First-principles data

r2SCAN+rVV10 run on rock-salt KBr [Fm-3m] finished: calculated minimum direct band gap = 5.049 eV [expt.: band gap 7.4 eV]
DFT (PBEsol) run on zincite (ZnO), -0.8% biaxial strain in the (0001) plane finished: E_strained − E_unstrained = 1.399 meV per atom, average in-plane stress (σ_xx + σ_yy)/2 (tensile > 0) = -1.681 GPa
DFT (PBEsol) run on PdCuSn2 [P-3m1] finished: B_0 = 106 GPa
DFT (PBEsol) run on cubic K3Sb [Fm-3m] (remark: without LO-TO splitting) finished: highest Γ-point phonon frequency = 117 cm-1
DFT (PBEsol) run on Zn3Ga2 [R-3m] finished: density of states N(E) averaged over approximately E_F ± 0.2 eV = 0.355 states/eV per atom, elastic constant C11 = 99.37 GPa, elastic constant C12 = 62.27 GPa, elastic constant C13 = 50.16 GPa, elastic constant C33 = 70.25 GPa, elastic constant C44 = 8.06 GPa
PET-OMat-S+D3(BJ) (machine-learned potential) run on 2H-SnS2, -0.5% biaxial strain in the (0001) plane (remark: without LO-TO splitting) finished: highest Γ-point phonon frequency = 340 cm-1 [expt.: unstrained SnS2 (P-3m1): highest zone-centre phonon 339 cm⁻¹ (single crystal, room-temperature far-infrared reflectivity)]
DFT (PBEsol) run on cubic Li3Sb finished: lowest zone-center optical phonon frequency (negative if imaginary) = 179.3 cm-1
WC run on zinc-blende InP [F-43m], at 6 GPa finished: effective mass of electrons = 0.07 m_e [expt.: InP (zincblende, F-43m) at ambient pressure: electron mass 0.078 m_e]